crystal, symmetry, system, theory, theoretical band gap Eg [eV], measured
SnSi5, P3m1, +1% biaxial strain in the (0001) plane, PBEsol, 0.15, -
GeSi3, P2/m, -, LDA, 0.16, -
Sn₂BaPAs, No. 99, -, HSE06, 0.00, -
Sc₃NSe₃, No. 189, -1.5% uniaxial strain along [11-20], PBEsol, 0.00, -
Si₂C₃, No. 119, "+2.4% uniaxial strain along [001], other dimensions held", HSE06, 1.96, -
NbTiS₄, No. 65, -, optB88-vdW, 0.00, -
cubic AlLaO₃, No. 221, at 9 GPa, HSE06, 5.03, AlLaO3 (amorphous) at ambient pressure: band gap = 5.6 eV
SnZrBa₂O₆, No. 123, -1.2% biaxial strain in the (110) plane, HSE06@PBE, 5.38, "unstrained BaZr0.5Sn0.5O3 (alloy, Pm-3m): band gap = 4.2 eV (UV-vis diffuse reflectance at room temperature)"
RbTe₂Se₆, No. 166, at 2 GPa, r2SCAN, 0.00, -
CaF₂, No. 26, +1.12% shear strain between [100] and [010], HSE06@PBE, 8.62, "unstrained CaF2 (fluorite, Fm-3m): band gap = 12.2 eV (low temperature)"
chalcopyrite ZnSiAs₂, -, -, PBE0@PBE, 2.40, band gap = 1.7 eV
MgCd2O3, P-3m1, -1% biaxial strain in the (0001) plane, PBE, 0.57, -
GeSi7, Amm2, -, GFN1-xTB (tight binding), 0.25, -
ZrHf₂SiO₈, No. 38, -, HSE06@PBE, 5.43, -
Nb₂CaSrO₆, No. 123, -, revTPSS, 0.00, -
wurtzite MgO, -, at 4.5 GPa, PW91, 3.51, "MgO (rock-salt, Fm-3m) at ambient pressure: band gap = 7.8 eV (approximate)"